PET-OMat-S (machine-learned potential) gives La$_2$Pd$_4$CuGa$_3$ [#115] an energy of formation of -0.74 eV/atom.
DFT-PBEsol gives Bi-IV [Cmce] (-1.5% biaxial strain in the (010) plane) a density of states within about 0.2 eV of the Fermi level of 0.539 states/eV per atom, an energy relative to the unstrained cell of 3.321 meV/atom and a mean in-plane stress, positive in tension of -1.326 GPa.
BLYP predicts that LaCrH$_6$ [#166] (remark: doubtful: it relaxed to a cell whose proportions differ from the given one's by over 8%) has an energy of formation of -0.20 eV/atom.
DFT-r2SCAN predicts that ordered In$_{0.25}$Al$_{0.5}$Ga$_{0.25}$P$_{0.75}$Sb$_{0.25}$ [#46] has a mean electron mass of 0.22 m_e.
CHGNet 0.3.0 (machine-learned potential) predicts that silver gallium ditelluride (AgGaTe$_2$) [#122] (-1% uniaxial strain along [110]) (remark: doubtful: it relaxed to a cell whose proportions differ from the given one's by over 8%) has an energy relative to the unstrained cell of 0.034 meV/atom and a uniaxial stress, positive in tension of -0.038 GPa.
In the lab, unstrained CoPt (phase not stated) shows a band gap of 0 eV (metallic, no gap). DFT-HSE06 gives L10 CoPt [P4/mmm] (+0.5% uniaxial strain along [001]) a theoretical band gap of 0.00 eV.
SOGGA gives Hg$_4$Zn$_2$S$_3$Te$_3$ [#156] a bulk modulus of 54 GPa.
PBEsol+DMFT predicts that D019 WCo$_3$ [#194] has a largest lasting moment of a d shell in the paramagnet of 0.217 μB, a largest instantaneous moment of a d shell of 1.454 μB and a mass enhancement of the quasiparticles of 1.494.
Experimentally, Ta3B4 (Immm) has a = 3.133 Å (on the paper's own axes) and a density of 13.6 g/cm³ (Nb3B4 type, X-ray). DFT-r2SCAN gives Ta$_3$B$_4$ [#71] a lattice constant a of 3.136 Å, a lattice constant b of 3.289 Å, a lattice constant c of 14.02 Å, a density of 13.46 g/cm³, a mean distance to the nearest neighbour of 2.065 Å and a shortest distance from Ta to its first shell of neighbours of 2.362 Å.
MACE-MPA-0 (machine-learned potential) predicts that PbSiCSn [#25] has a volume of 22.3 Å³/atom.
DFT-PBEsol predicts that Fe4Ni2GaSn [P-4m2] has a volume of 12.2 Å³/atom.
PET-OMat-S (machine-learned potential) gives VIr$_4$Ni$_3$ [#139] an elastic constant C44 of 165.2 GPa, a Poisson's ratio (Hill average) of 0.289, a longitudinal speed of sound in a polycrystal of 5.266 km/s, a transverse speed of sound in a polycrystal of 2.870 km/s and an elastic Debye temperature of 405.5 K.
HSE06+BSE gives ScAsO$_3$ [#160] a binding energy of the lowest direct exciton of 0.952 eV, an energy of the lowest bright exciton of 5.008 eV and a refractive index at 589 nm with excitons of 2.124.
OFR2 gives MoPtCo [Cmmm] (remark: doubtful: it includes the strain energy of another functional's geometry) an energy of formation of -0.07 eV/atom.
DFT-PBEsol predicts that Cr$_7$Ge [#200] has a density of states within about 0.2 eV of the Fermi level of 0.906 states/eV per atom, a shear modulus (Hill average) of 117.3 GPa, a Young's modulus (Hill average) of 306.0 GPa, an elastic constant C11 of 486.1 GPa, an elastic constant C12 of 148.4 GPa and an elastic constant C44 of 91.53 GPa.
MACE-MPA-0 (machine-learned potential) predicts that Ge2HfZrO6 [Pm] has an energy of formation of -2.61 eV/atom.